Task: estimate the PET-OMat-S (machine-learned potential) result for Mn<sub>3</sub>Fe<sub>5</sub> (Cmm2) (under an applied pressure of 12 GPa).
Answer: mean atomic volume 10.3 Å³/atom

Q: What does PET-OMat-S (machine-learned potential) give for SiGe (P-3m1) (under biaxial strain of +2.4% in the (0001) plane)?
A: The mean atomic volume is 22.9 Å³/atom.

Task: estimate the PBEsol result for Ge<sub>7</sub>S<sub>3</sub>Se<sub>4</sub> (R3m) (R3m configuration, 14% heteroatomic pairs).
Answer: mean atomic volume 20.8 Å³/atom

Q: What does PBEsol+D3(BJ) give for Ca<sub>2</sub>NI (R-3m) (under uniaxial strain of -3% in the [11-20] direction)?
A: The mean atomic volume is 20.9 Å³/atom.

Task: estimate the PET-MAD-S 1.6 (machine-learned potential) result for TiWAl (Fmm2) (under uniaxial strain of -1.6% in the [010] direction).
Answer: mean atomic volume 15.8 Å³/atom

Q: What does SevenNet-0 (machine-learned potential) give for TiO<sub>2</sub> (P6<sub>4</sub>22)?
A: The mean atomic volume is 20.1 Å³/atom.
Measurements on TiO2 (P42/mnm) find a volume of 10.41 Å³/atom (diffraction).

Q: What does PBEsol give for Cu<sub>3</sub>VSeS<sub>3</sub> (R3m) (under biaxial strain of +0.75% in the (0001) plane)?
A: The mean atomic volume is 19.5 Å³/atom.

Task: estimate the PET-OMAD-S (machine-learned potential) result for β-Ga2O3 (C2/m) (+1% uniaxial strain along [010]).
Answer: mean atomic volume 10.6 Å³/atom
In experiments on unstrained Ga2O3 (C2/m), the volume is 10.44 Å³/atom (273 K, diffraction).